Calculated properties

optB88-vdW predicts that cubic Ti₂CuRu (space group No. 225) has a ΔE_f of -0.40 eV/atom. PET-OMAD-S (machine-learned potential) predicts that hexagonal GaSrSi (space group No. 187) has a volume per atom of 23.1 Å³ per atom. EAM (force field) predicts that cubic AlPt₃ (space group No. 225) has a minimum optical phonon frequency ω_min at the Γ point (imaginary modes negative) of 91.53 1/cm. GW (G₀W₀@PBE) gives cubic lithium zinc antimonide a theoretical bandgap energy of 1.28 eV. PET-OMAD-S (machine-learned potential) predicts that rhombohedral Ba₂NF (space group No. 166) (under an applied pressure of 2 GPa) has a volume per atom of 21.6 Å³ per atom. HSE predicts that Na2TaBiO6 (space group R3) has a minimum optical phonon frequency ω_min at the Γ point (imaginary modes negative) of 36.77 1/cm. r2SCAN+D3(BJ) predicts that trigonal SnZrTe₄ (space group No. 156) (remark: without LO-TO splitting) has a maximum zone-center phonon frequency (no LO-TO splitting) of 211 1/cm. GGA-PBEsol predicts that monoclinic CuYSe₂ (space group No. 10) has a ΔE_f of -1.24 eV/atom. GGA-PBEsol gives tetragonal Ga₂ZnBaGe (space group No. 119) (remark: without LO-TO splitting) a maximum zone-center phonon frequency (no LO-TO splitting) of 196 1/cm. GGA-PBEsol gives TaCo2Ga (space group Fm-3m) a minimum optical phonon frequency ω_min at the Γ point (imaginary modes negative) of 184.7 1/cm. r2SCAN-L predicts that CaZnAl2 (space group R-3m) has a ΔE_f of -0.20 eV/atom. GGA-PBEsol gives orthorhombic AlZnLa (space group No. 46) a theoretical bandgap energy of 0.00 eV. HSE predicts that NbRh3 (space group Pm-3m) (+1.5% biaxial strain in the (110) plane) has a volume per atom of 14.5 Å³ per atom. Experiment gives unstrained NbRh3 (Pm-3m) a volume of 14.34 Å³/atom (diffraction). r²SCAN predicts that triclinic GeB₂ZrS₃O₃ (space group No. 1) has an electron band mass of 1.85 mₑ. PET-OMat-S (machine-learned potential) gives CdAs2 (space group I4122) (-4.5% biaxial strain in the (110) plane) (remark: without LO-TO splitting) a maximum zone-center phonon frequency (no LO-TO splitting) of 250 1/cm. GGA-PBEsol predicts that BeCuAgSiS4 (space group I-4) has an electron band mass of 0.28 mₑ. HSE gives orthorhombic AuPtIrHf (space group No. 47) a compression modulus of 239 GPa. GW (G₀W₀@PBEsol) gives tetragonal PtTiCaSrO₆ (space group No. 82) a theoretical bandgap energy of 2.53 eV. MACE-MPA-0 (machine-learned potential) predicts that monoclinic Pb₂SnSi₅ (space group No. 8) has an aggregate shear-wave velocity V_S of 1.888 km/s and an elastic Debye temperature θ_D of 211.4 K. BEEF-vdW gives hexagonal Sc₂TeS (space group No. 194) a density of electronic states g(E) within roughly 0.2 eV on either side of the Fermi level of 0.381 states/eV per atom. PET-OMat-S (machine-learned potential) gives cubic PbRu (space group No. 221) (constrained to the RuSn lattice) (remark: without LO-TO splitting) a maximum zone-center phonon frequency (no LO-TO splitting) of 170 1/cm. rev-vdW-DF2 gives rhombohedral Bi₂CaS₄ (space group No. 166) (remark: without LO-TO splitting) a maximum zone-center phonon frequency (no LO-TO splitting) of 272 1/cm. PET-OMat-S (machine-learned potential) gives orthorhombic B₄P₂AsSb (space group No. 38) (under an applied pressure of 5 GPa) a directionally averaged lattice thermal conductivity κ_L at room temperature of 211.4 W/mK and an average κ_L at room temperature (isotopically pure) of 249.1 W/mK. SOGGA11 predicts that TiPtNi2 (space group Cmcm) has a density of electronic states g(E) within roughly 0.2 eV on either side of the Fermi level of 0.351 states/eV per atom. WC predicts that hexagonal BiAgPb (space group No. 186) has a density of electronic states g(E) within roughly 0.2 eV on either side of the Fermi level of 0.311 states/eV per atom. GGA-PBEsol gives rhombohedral CSi₄ (space group No. 166) a density of electronic states g(E) within roughly 0.2 eV on either side of the Fermi level of 0.180 states/eV per atom. PET-OMAD-S (machine-learned potential) gives orthorhombic NiZrSi (space group No. 62) a compression modulus of 160 GPa. PBEsol+DMFT gives monoclinic NiV₅ (space group No. 10) (+0.5% biaxial strain parallel to (001)) a largest paramagnetic-state d-shell local moment at long times of 0.449 μ_B, an instantaneous d-shell moment (maximum over sites) of 1.964 μ_B and a mass enhancement m*/m of 1.374. HSE gives orthorhombic Ni₅Ta (space group No. 65) (-1.5% biaxial strain parallel to (001)) a theoretical bandgap energy of 0.00 eV. HSE gives orthorhombic Nb₂AlC₂ (space group No. 71) a ΔE_f of -0.30 eV/atom. GGA-PBEsol predicts that tetragonal Mn₂La₄Ca₂ON (space group No. 139) has a density of electronic states g(E) within roughly 0.2 eV on either side of the Fermi level of 1.073 states/eV per atom, a spin polarization around the Fermi energy of -19.33 % and a largest local magnetic moment (spin contribution) of 4.096 μ_B. GGA-PBEsol gives monoclinic GaTl₃P₄ (space group No. 6) a ΔE_f of 0.09 eV/atom.